Task: estimate the r2SCAN-L result for MoRhAl (I4mm, #107).
Answer: volume 14.3 Å³ per atom

Q: What does DFT (LDA) give for fcc elemental lead?
A: The volume is 29.0 Å³ per atom.
As measured, it has a volume of 30.32 Å³/atom (diffraction).

Task: estimate the rVV10 result for SiSe₂ (silicon(IV) selenide) (P6₃mc, #186).
Answer: volume 22.3 Å³ per atom
As measured, SiSe2 (Ibam) has a volume of 28.28 Å³/atom (diffraction).

Q: What does DFT-r2SCAN give for Ti₂CO (I4₁/amd, #141)?
A: The volume is 10.0 Å³ per atom.

Task: estimate the rMS-RPBEl result for Fr₂SnCl₄ (I4/mmm, #139).
Answer: volume 42.8 Å³ per atom

Q: What does BLYP+D3(BJ) give for Sr3CaSiGeO8 (C2)?
A: The volume is 15.2 Å³ per atom.

Q: What does DFT-HSE06 give for Au₂SnGeTe₄ (Fmm2, #42)?
A: The volume is 32.2 Å³ per atom.

Q: What does DFT-PBEsol give for CaPtGe (Imm2)?
A: The volume is 19.3 Å³ per atom.
In the lab, CaPtGe (Pnma) shows a volume of 19.59 Å³/atom (diffraction).

Q: What does DFT-r2SCAN give for BaCaAg₂AsP (C2/m, #12)?
A: The volume is 24.1 Å³ per atom.

Task: estimate the DFT-PBEsol result for Ag3Al (P-6m2).
Answer: volume 16.3 Å³ per atom

Q: What does PET-OMAD-S (machine-learned potential) give for CsLi₂SeCl (I4mm, #107)?
A: The volume is 24.9 Å³ per atom.

Q: What does DFT (LDA) give for GaIn₂BP₄ (Pm, #6)?
A: The volume is 19.5 Å³ per atom.

Q: What does DFT-r2SCAN give for HgGa₄Sb₄Te (R3m, #160) (uniaxially strained by -1% along [11-20])?
A: The volume is 29.9 Å³ per atom.

Q: What does DFT (LDA) give for In3GaAsPSb2 (Cm)?
A: The volume is 28.3 Å³ per atom.

Q: What does CHGNet 0.3.0 (machine-learned potential) give for KRbAg₂O₄ (Amm2, #38) (under 2.5 GPa pressure)?
A: The volume is 18.4 Å³ per atom.

Task: estimate the DFT-PBEsol result for Rb₂InGaS₄ (P2/m, #10).
Answer: volume 23.4 Å³ per atom

Task: estimate the GAM result for AgCuAl₂ (Pmmm, #47).
Answer: volume 15.3 Å³ per atom

Task: estimate the MS1 result for Nb₃CrC₄ (Pm-3m, #221) (biaxial ε∥ = -1%, (001) plane).
Answer: volume 10.6 Å³ per atom

Q: What does DFT-HSE06 give for MoTaNbC₃ (P4mm, #99)?
A: The volume is 10.7 Å³ per atom.

Q: What does HISS give for InZr2N3 (C2/m)?
A: The volume is 12.0 Å³ per atom.

Task: estimate the B1WC result for GeS₂ (germanium disulphide) (P3₁21, #152).
Answer: volume 22.3 Å³ per atom
When GeS2 (I-42d) is measured, the volume is 22.88 Å³/atom (diffraction).

Task: estimate the DFT-PBEsol result for LaPtSb (P3m1, #156).
Answer: volume 24.7 Å³ per atom

Q: What does AM05 give for CGe₂Si₅ (I-42m, #121)?
A: The volume is 17.7 Å³ per atom.

Q: What does r2SCAN+D3(BJ)-ATM give for MgBi₂O₄ (C2/m, #12)?
A: The volume is 14.8 Å³ per atom.

Task: estimate the DFT (LDA) result for CsInSe₂ (C2/c, #15).
Answer: volume 34.4 Å³ per atom

Q: What does DFT-r2SCAN give for CdMgZnSSe2 (Cc) (+0.75% uniaxial strain along [010])?
A: The volume is 24.7 Å³ per atom.

Q: What does PET-MAD-S 1.6+D3(BJ) (machine-learned potential) give for β-cristobalite SiO2 (I-42d)?
A: The volume is 14.6 Å³ per atom.
In the lab, SiO2 (P3221) shows a volume of 12.54 Å³/atom (diffraction).

Q: What does DFT-PBEsol give for Li2RaSiS4 (I-42m)?
A: The volume is 22.2 Å³ per atom.

Q: What does DFT-r2SCAN give for PbSnS₂ (R-3m, #166) (biaxial ε∥ = +1.5%, (0001) plane)?
A: The volume is 26.0 Å³ per atom.

Q: What does DFT-PBEsol give for Hf₂Pb₂CGe₃ (Pmm2, #25)?
A: The volume is 25.2 Å³ per atom.

Q: What does DFT-HSE06 give for AuGeAs₂ (C2/m, #12) (biaxial ε∥ = +2%, (100) plane)?
A: The volume is 20.9 Å³ per atom.

Q: What does AM05 give for SrMg₂N₂ (P-3m1, #164) (uniaxially strained by +0.75% along [1-100])?
A: The volume is 14.4 Å³ per atom.